Computed values

According to r2SCAN, Pd₂V (Immm) has a length of lattice vector a of 2.721 angstrom, a cell parameter along the b axis of 3.766 angstrom, a c lattice constant of 8.262 angstrom, a density of 10.35 g/cm3, an average nearest-neighbor distance of 2.681 angstrom and a d_min(V–first shell) of 2.682 angstrom. Experimentally, it has a = 2.75, b = 3.751, c = 8.25 Å (diffraction, on the paper's own axes). At the PBEsol level, Ga4NAs3 (Pmm2) (remark: without LO-TO splitting) shows a highest phonon wavenumber at q = 0 (without LO–TO splitting) of 533 cm^-1. At the r2SCAN level, AgCuMg₄ (I422) shows a volume per atom of 19.1 A^3/atom. According to rev-vdW-DF2, H₃IS (R3m) has a highest zone-center phonon frequency of the computed cell of 2135 cm^-1. At the LDA level, Mg2Ni3Si (R-3m) shows a volume per atom of 12.5 A^3/atom. According to HSE06, Ca₂CsRbSb₂ (P4mm) has a calculated energy gap of 2.12 eV. At the vdW-DF2 level, IrLi₃O₄ (Cmmm) (remark: not the ground state) shows a net spin moment of 0.23 μB/atom. At the HSE06 level, CuLaSc₂ (P4mm) shows a formation enthalpy of -0.03 eV per atom. According to r²SCAN+D3(BJ), O₄RhScZn (Imma) (remark: doubtful) has a direction-averaged optical dielectric constant of 5.403 and a long-wavelength index of refraction (isotropic average) of 2.325. At the TASK level, Sc3GaN4 (I4/mmm) (at 2.5 GPa) shows a calculated energy gap of 1.43 eV. At the PBEsol level, AuPd₂Sn (Fm3̄m) shows a N(E) within ~0.2 eV of E_F of 0.394 states/eV per atom, an average Fermi velocity of 9.302 10⁵ m/s, an elastic constant C11 of 165.5 GPa, an elastic constant C12 of 166.2 GPa and an elastic constant C44 of 62.72 GPa. According to PET-MAD-S 1.6 (machine-learned potential), ZrTa2MoB4 (Pmm2) has a formation enthalpy of -0.77 eV per atom. At the HSE06 level, ZnRh₂O₄ (zinc rhodium oxide) (Fd3̄m) shows a calculated energy gap of 2.90 eV. As measured, ZnRh2O4 (Fd-3m) has a band gap of 2.2 eV (spinel, approximate value). At the LDA+U+SOC level, Cl₂HY (P6₃/mmc) shows a CBM effective mass of 0.76 m_e. At the r2SCAN level, CaScS2 (P63/mmc) (on the lattice of CaYS2) shows a bulk resistivity at room temperature of 46.0 micro-ohm cm. At the PET-OMAD-S (machine-learned potential) level, As₂Ga₃Sb (Cmc2₁) shows a volume per atom of 24.5 A^3/atom. According to r2SCAN, C₅Si₄Ti (R3m) has a density of 3.365 g/cm3, an average nearest-neighbor distance of 1.900 angstrom, a length of lattice vector a of 3.118 angstrom, a c lattice constant of 38.73 angstrom and an average nearest-neighbor distance at the 4-coordinate Ti site of 2.003 angstrom. At the PBEsol level, Se₃Ti₂ (R3̄c) shows a N(E) within ~0.2 eV of E_F of 0.807 states/eV per atom, a G_H of 50.12 GPa, a polycrystalline Young's modulus (Hill) of 126.6 GPa, an elastic constant C11 of 136.3 GPa, an elastic constant C12 of 49.30 GPa and an elastic constant C13 of 70.33 GPa. According to HSE06, RbSiH2 (C2) (+2% biaxial strain in the (100) plane) has a calculated smallest valence-to-conduction band gap at the same k-point of 3.013 eV. At the PBEsol+SOC level, ZrFe4Au (F-43m) (-1.5% biaxial strain in the (001) plane) shows a N(E) within ~0.2 eV of E_F of 1.004 states/eV per atom, a largest single-site spin moment (m_max) of 2.083 Bohr magnetons and a magnitude of the largest atomic orbital magnetic moment of 0.052 Bohr magnetons. According to r²SCAN+rVV10, AsNi₅Te₂ (I4/mmm) (remark: without LO-TO splitting) has a highest phonon wavenumber at q = 0 (without LO–TO splitting) of 288 cm^-1. According to r2SCAN, Ge₂SrZn₂ (C2/m) (remark: doubtful) has a direction-averaged ω_p of 1.701 eV. According to optB86b-vdW+U, Al₂Pt₅Y (I4/mmm) has a volume per atom of 15.8 A^3/atom. At the MACE-MPA-0 (machine-learned potential) level, Hf₆Ir₂Mn₃Ni (Immm) shows a G_H of 68.73 GPa, a polycrystalline Young's modulus (Hill) of 180.6 GPa, a highest zone-center phonon frequency of the computed cell of 190.6 cm^-1, a ΔE_mix vs. Fm3̄m Hf₂MnIr and Fm3̄m Hf₂MnNi of 5.278 meV per atom, a Poisson's ratio (Voigt–Reuss–Hill average) of 0.314 and an aggregate compressional wave velocity V_P of 4.235 km s⁻¹.